Calculated properties

At the MEAM (force field) level, Ni₂CoFe₅ (space group I4/mmm) shows a Voigt–Reuss–Hill shear modulus of 35.69 GPa, a modulus of elasticity (Hill average) of 100.7 GPa, a stiffness matrix element C11 of 205.4 GPa, a stiffness matrix element C12 of 203.1 GPa, a stiffness matrix element C13 of 159.1 GPa and a stiffness matrix element C33 of 231.0 GPa. At the PBEsol level, GaInSSe (space group Pmn2₁) ((001) in-plane biaxial strain of -2%) (remark: doubtful: it relaxed to a cell whose proportions differ from the given one's by over 8%) shows a volume of 21.9 Å³ per atom. According to PBEsol, Ru₂Ba₂O₇ (space group Fd-3m) has an enthalpy of formation of -1.66 eV per atom. At the PBEsol level, AlIn₇P₈ (space group Amm2) shows a mh* (harmonic average over directions) of 0.159 m0, a Voigt–Reuss–Hill shear modulus of 33.74 GPa, a modulus of elasticity (Hill average) of 87.09 GPa, a Voigt-Reuss-Hill Poisson ratio ν_VRH of 0.291 and a hardness (Vickers, empirical estimate) of 5.095 GPa. According to r²SCAN, ε-Co₃N (remark: doubtful) has a volume of 9.5 Å³ per atom. At the HSE06 level, Ga₂Se₂Te (space group I4₁md) ((001) in-plane biaxial strain of -1.5%) shows a length of lattice vector a of 7.239 Å, a unit-cell edge length c of 10.97 Å, a density of 4.910 g/cm^3, an average nearest-neighbor distance ⟨dNN⟩ of 2.452 Å, a d_min(Te–first shell) of 2.555 Å and a longest Te–neighbour distance in the first coordination sphere of 2.555 Å. Measurements on unstrained Ga2Se2Te (I41md) find a = 7.261, c = 10.72 Å (diffraction). At the HSE06 level, RbTe (space group P-62m) (P = 2 GPa) shows a volume of 42.8 Å³ per atom. According to PBEsol, GaCd₂AgSe₄ (space group Cm) ((010) in-plane biaxial strain of -1%) has a volume of 26.1 Å³ per atom. At the r²SCAN level, GaInNb₆ (space group Pm-3) (+1.2% [111] uniaxial strain) shows a calculated band-gap energy of 0.00 eV. At the G0W0+BSE level, LaKO₂ (space group P6₃/mmc) (remark: doubtful) shows an electron–hole binding energy of the lowest direct excitonic state of 0.678 eV, a lowest bright exciton energy of 4.582 eV and a BSE refractive index at 589 nm of 2.004. According to HSE06, Pd₈Mo (space group I4/mmm) ((001) in-plane biaxial strain of -0.75%) has a strain energy Es of 1.129 meV atom⁻¹ and a mean in-plane stress (negative in compression) of -1.717 GPa. According to PET-OMat-S+D3(BJ) (machine-learned potential), C₁₂H₈AuN₅O₃ (space group C2) ((001) in-plane biaxial strain of -1.5%) has a strain energy Es of 0.645 meV atom⁻¹ and a mean in-plane stress (negative in compression) of -0.510 GPa.